Simulation summary

## Mg4Bi3 (I-43d)
PBEsol results
E_form: -0.20 eV per atom

## Si8Ge5Sn3 (Cm)
r2SCAN results
density of states N(E) averaged over approximately E_F ± 0.4 eV: 0.084 states/eV per atom

## Ba2Pt3CuGe4 (P-4m2), neutral Cu-on-Pt antisite (4-fold site), 30-atom cell
r2SCAN+SOC results
density of states N(E) averaged over approximately E_F ± 0.4 eV: 0.479 states/eV per atom

## Ag3Au2 (010) (Fdd2), t_film = 10.5 Å
HSEsol results
remark: doubtful: a label or description may not fit the structure that was computed
density of states N(E) averaged over approximately E_F ± 0.2 eV: 0.242 states/eV per atom

## Al5Ru6Ta (Cmmm), neutral Ru vacancy (V_{Ru}) (next to 7 Al, 6 Ru and 1 Ta), vs. pure elements, 36 atoms/cell
r2SCAN results
formation energy E_f: 2.11 eV

## FeBi2F8 (C2/m), (110) surface, 11.5 Å film
HISS results
theoretical VBM–CBM gap: 4.55 eV

## VAg2AsO6 (P-1)
HSE06 results
theoretical largest spacing between adjacent energy levels near the Fermi level: 3.161 eV
theoretical electronic gap between occupied and empty levels: 3.161 eV

## AlInTe3 (Cc)
r2SCAN results
CBM effective mass: 0.27 mₑ

## V3WSeTe7 (Cm), neutral Te vacancy (Vac_{Te}) (site 5 of 7), 36 atoms per supercell
HSE06 results
density of states N(E) averaged over approximately E_F ± 0.4 eV: 0.124 states/eV per atom
spin polarization around the Fermi energy: 33.23 %
total magnetic moment per cell: 11.03 Bohr magnetons
maximum local spin moment: 1.954 Bohr magnetons

## AlGa3As2Sb2 (C2), neutral As vacancy (V_{As}) (next to 2 Al and 2 Ga), vs. pure elements, 48 atoms/cell
PBEsol results
remark: doubtful: it includes the strain energy of another functional's geometry
formation energy E_f: 3.00 eV

## TaS2, As on the S site (As_{S}) in a sheet, doped with 7.14% arsenic
r2SCAN results
z_max − z_min of the atomic positions: 3.410 Å
mean dopant-site bond length (CN = 3): 2.594 Å
change in the in-plane area per atom: 0.342 %

## AlNbO4 (P2/c), neutral Nb-on-Al antisite, 48-atom cell
PBEsol+DMFT results
largest long-lived d-shell local moment in the paramagnetic state: 1.162 Bohr magnetons
largest instantaneous d-electron local moment: 1.740 Bohr magnetons

## TiCu3 (Pm-3m)
HSE06 results
density of states N(E) averaged over approximately E_F ± 0.4 eV: 0.684 states/eV per atom
spin polarization around the Fermi energy: 40.56 %
maximum local spin moment: 1.429 Bohr magnetons

## Mg5CaSe6 (C2/m)
HISS+SOC results
CBM effective mass: 0.34 mₑ

## Ni3CuAl2 (P4/mmm)
HSE06 results
density of states N(E) averaged over approximately E_F ± 0.4 eV: 0.303 states/eV per atom
single-crystal elastic constant C11: 175.2 GPa
single-crystal elastic constant C12: 196.7 GPa
single-crystal elastic constant C13: 131.4 GPa
single-crystal elastic constant C33: 251.8 GPa
single-crystal elastic constant C44: 113.3 GPa

## CuMnY2C (P4/mmm), neutral Cu vacancy (V_{Cu}), vs. pure elements, 30 atoms/cell
SevenNet-0 (machine-learned potential) results
remark: not the ground state
formation energy E_f: 0.20 eV

## SnGeSe4, Bi substituting for Sn in a sheet, 1 in 4
PBEsol results
theoretical largest spacing between adjacent energy levels near the Fermi level: 0.364 eV
theoretical electronic gap between occupied and empty levels: 0.000 eV

## BeSe (P-3m1)
SOGGA11 results
CBM effective mass: 0.44 mₑ

## TlYSSe (P63mc), P on the Se site (P_{Se}), on 1 of 8 sublattice sites
MS1 results
remark: doubtful: it includes the strain energy of another functional's geometry
substitution energy E_sub: 2.51 eV

## AgC2S2O6F6 (P-1), atomically thin sheet, 1-layer
HSE06+D3(BJ) results
remark: doubtful
workfunction: 7.46 eV

## SrGe, (001) surface slab, slab thickness of about 10 Å
HSE06 results
remark: doubtful: this k-mesh is coarse for a metal
workfunction: 3.06 eV

## Zn2PdBa (110) (Cmcm), t_film = 11.8 Å
PBEsol results
workfunction: 3.69 eV

## RbIF, (101) surface slab, ca. 8 Å thick, in the ordered crystal's own setting
HSE06 results
theoretical lowest direct bandgap: 2.649 eV

## CdGeP2 chalcopyrite, Bi on the P site (Bi_{P}), on 1 of 16 sublattice sites
TPSSh results
theoretical largest spacing between adjacent energy levels near the Fermi level: 1.257 eV
theoretical electronic gap between occupied and empty levels: 1.257 eV
observed: undoped CdGeP2 (I-42d): band gap 1.72 eV